ScNbO4 (P-4m2) by PBE -> reciprocal of the direction-averaged inverse hole effective mass 1.291 m₀
SnGaLu (Imma, No. 74) by LDA (VWN) -> density of states within about 0.2 eV of the Fermi energy 0.535 states/eV per atom
Al$_{4}$P$_{3}$As (Cm, No. 8) by SevenNet-0 (machine-learned potential) -> bulk modulus 86 GPa
In2GeSiO7 (Cm) by PBE -> V/N 12.9 Å³ per atom
L12 PdFe$_{3}$, non-spin-polarized by SCAN -> density of states within about 0.4 eV of the Fermi energy 1.597 states/eV per atom, E − E$_{FM}$ (reference started ferromagnetic) 972.7 meV per Fe atom
TaScO$_{4}$ (I$\bar{4}$m2, No. 119) by LDA -> frequency of the lowest Γ-point optical mode (negative values denote imaginary frequencies) 118.8 cm^-1, average electronic part of the relative permittivity 4.833, isotropically averaged refractive index n(λ → ∞) 2.199, birefringence n$_{∥}$ − n$_{⊥}$ relative to the optic axis -0.085
InBAsSb (Pmm2, No. 25), under 4.5 GPa by r²SCAN -> lattice constant a 3.423 Å, lattice parameter b 4.098 Å, cell length c 6.113 Å, density 6.240 g/cc, mean distance to the closest neighbouring atom 2.261 Å, minimum first-shell distance around In 2.584 Å
Pb3SSeTe (#156) by r²SCAN -> V/N 30.2 Å³ per atom
AlB$_{5}$N$_{5}$P (Cm, No. 8) by PBE+D3(BJ) -> E$_{form}$ -0.91 eV/atom
Sn$_{2}$NiPtZr$_{2}$ (R3m, No. 160) by PBE (remark: doubtful: it includes the strain energy of another functional's geometry) -> E$_{form}$ -0.78 eV/atom
SnSi7C4Ge4 (P3m1) by PBEsol -> lattice constant a 3.245 Å, cell length c 26.75 Å, density 4.449 g/cc, mean distance to the closest neighbouring atom 2.103 Å, minimum first-shell distance around Ge 2.298 Å, maximum distance from Ge to its first-shell neighbors 2.449 Å
SrCa$_{3}$ (P6$_{3}$/mmc, No. 194) by PBEsol (remark: doubtful) -> density of states within about 0.2 eV of the Fermi energy 1.174 states/eV per atom
InOH (Fddd) by BLYP -> V/N 13.0 Å³ per atom
Ca7La (P-6m2), -2% biaxial strain in the (0001) plane by TPSS -> density of states within about 0.2 eV of the Fermi energy 1.474 states/eV per atom
L21 AlRu$_{2}$Nb by rSCAN -> V/N 14.6 Å³ per atom; vs lab value: volume 14.43 Å³/atom (diffraction)
GaIn$_{3}$Te$_{3}$Se (Immm, No. 71), uniaxial strain ε = +2.4% along [100] by r²SCAN+rVV10 -> density of states within about 0.2 eV of the Fermi energy 0.395 states/eV per atom
BiFeSrBaSe$_{6}$ (F$\bar{4}$3m, No. 216), under 0.5 GPa by PBE -> V/N 28.3 Å³ per atom
Co$_{6}$NbTa (P4/mmm, No. 123) by LAK (remark: doubtful: it includes the strain energy of another functional's geometry) -> E$_{form}$ 0.30 eV/atom
TiSi (Cmmm, No. 65) by PBEsol (remark: without LO-TO splitting) -> highest optical phonon frequency at Γ 366 cm^-1
NbLiO$_{3}$ (R3m, No. 160) by PBE (remark: without LO-TO splitting) -> highest optical phonon frequency at Γ 694 cm^-1; vs lab value: NbLiO3 (R-3): highest zone-centre phonon 738 cm⁻¹ (powder, Raman scattering)
fluorite ZrO$_{2}$ by PBE -> V/N 11.2 Å³ per atom; vs lab value: volume 11.34 Å³/atom (diffraction)
Ru$_{2}$Cu$_{3}$LiS$_{6}$ (C2/m, No. 12) by PBE -> mean Li-site bond distance (CN = 6) 2.708 Å
alpha-GeSe (Pnma), +1% biaxial strain in the (100) plane by rVV10 -> V/N 25.4 Å³ per atom; vs lab value: unstrained GeSe (Pnma): volume 22.57 Å³/atom (diffraction)
SnZn (Pbca, No. 61) by PET-OMat-S (machine-learned potential) -> V/N 24.1 Å³ per atom